Boltzmann equation in the hybrid HSE06 run on Sr₃UO₆ (tristrontium uranate) (P2₁/c, monoclinic) finished: coherence (tunnelling) conductivity normalised to total κL at room temperature (HSE06 + BTE) = 31.82 %, max-to-min anisotropy ratio of the phonon thermal conductivity at room temperature from HSE06 BTE calculations = 1.04, lattice contribution to the thermal conductivity at room temperature, minimized over direction (Boltzmann equation, HSE06 hybrid functional) = 1.49 W/(m K), mean relative phonon linewidth at room temperature (HSE06) = 6.2 %, directionally averaged HSE06 κL at room temperature = 1.52 W/(m K)
Boltzmann equation in the hybrid HSE06 run on MgCd3Se4 (P-43m) finished: coherence (tunnelling) conductivity normalised to total κL at room temperature (HSE06 + BTE) = 2.00 %, max-to-min anisotropy ratio of the phonon thermal conductivity at room temperature from HSE06 BTE calculations = 1.00, lattice contribution to the thermal conductivity at room temperature, minimized over direction (Boltzmann equation, HSE06 hybrid functional) = 6.32 W/(m K), average phonon linewidth-to-frequency ratio at room temperature from the Boltzmann transport equation with HSE06 = 1.50 %, directionally averaged HSE06 κL at room temperature = 6.32 W/(m K)
Boltzmann equation in the hybrid HSE06 run on SmAlO3 (Pnma) finished: coherence (tunnelling) conductivity normalised to total κL at room temperature (HSE06 + BTE) = 7.51 %, max-to-min anisotropy ratio of the phonon thermal conductivity at room temperature from HSE06 BTE calculations = 1.23, lattice contribution to the thermal conductivity at room temperature, minimized over direction (Boltzmann equation, HSE06 hybrid functional) = 8.33 W/(m K), average phonon linewidth-to-frequency ratio at room temperature from the Boltzmann transport equation with HSE06 = 1.93 %, orientationally averaged κph at room temperature from the BTE with HSE06 force constants = 9.06 W/(m K), orientation-averaged phonon thermal conductivity at room temperature for a crystallite size of 20 nm, calculated with the HSE06 hybrid functional = 3.77 W/(m K)
Boltzmann equation in the hybrid HSE06 run on ScGaO₃ (P6₃cm, hexagonal) finished: coherence (tunnelling) conductivity normalised to total κL at room temperature (HSE06 + BTE) = 7.15 %, max-to-min anisotropy ratio of the phonon thermal conductivity at room temperature from HSE06 BTE calculations = 1.03, HSE06 lattice thermal conductivity along the least conductive direction at room temperature = 11.75 W/(m K), average phonon linewidth-to-frequency ratio at room temperature from the Boltzmann transport equation with HSE06 = 1.91 %, orientationally averaged κph at room temperature from the BTE with HSE06 force constants = 11.86 W/(m K)
Boltzmann equation in the hybrid HSE06 run on delta-aluminum oxyhydroxide (Pmn2₁, orthorhombic) finished: coherence (tunnelling) conductivity normalised to total κL at room temperature (HSE06 + BTE) = 0.91 %, max-to-min anisotropy ratio of the phonon thermal conductivity at room temperature from HSE06 BTE calculations = 1.83, lattice contribution to the thermal conductivity at room temperature, minimized over direction (Boltzmann equation, HSE06 hybrid functional) = 21.10 W/(m K), average phonon linewidth-to-frequency ratio at room temperature from the Boltzmann transport equation with HSE06 = 0.70 %, orientationally averaged κph at room temperature from the BTE with HSE06 force constants = 27.51 W/(m K), orientation-averaged phonon thermal conductivity at room temperature for a crystallite size of 20 nm, calculated with the HSE06 hybrid functional = 12.47 W/(m K); vs lab value: thermal conductivity = 10.9 W/(m K) (polycrystal, 295 K, time-domain thermoreflectance)
Boltzmann equation in the hybrid HSE06 run on Sc2GaTe (Cmcm) finished: coherence (tunnelling) conductivity normalised to total κL at room temperature (HSE06 + BTE) = 2.00 %, average phonon linewidth-to-frequency ratio at room temperature from the Boltzmann transport equation with HSE06 = 1.00 %
Boltzmann equation in the hybrid HSE06 run on BaZr(BO₃)₂ (barium zirconium borate) (R3̄c, rhombohedral) finished: coherence (tunnelling) conductivity normalised to total κL at room temperature (HSE06 + BTE) = 17.27 %, max-to-min anisotropy ratio of the phonon thermal conductivity at room temperature from HSE06 BTE calculations = 1.34, lattice contribution to the thermal conductivity at room temperature, minimized over direction (Boltzmann equation, HSE06 hybrid functional) = 1.84 W/(m K), mean relative phonon linewidth at room temperature (HSE06) = 3.4 %, orientationally averaged κph at room temperature from the BTE with HSE06 force constants = 2.26 W/(m K)
Boltzmann equation in the hybrid HSE06 run on AgIn₂SbTe₂ (I4̄m2, tetragonal) finished: coherence (tunnelling) conductivity normalised to total κL at room temperature (HSE06 + BTE) = 2.14 %, max-to-min anisotropy ratio of the phonon thermal conductivity at room temperature from HSE06 BTE calculations = 1.64, lattice contribution to the thermal conductivity at room temperature, minimized over direction (Boltzmann equation, HSE06 hybrid functional) = 2.16 W/(m K), average phonon linewidth-to-frequency ratio at room temperature from the Boltzmann transport equation with HSE06 = 2.99 %, directionally averaged HSE06 κL at room temperature = 3.1 W/(m K)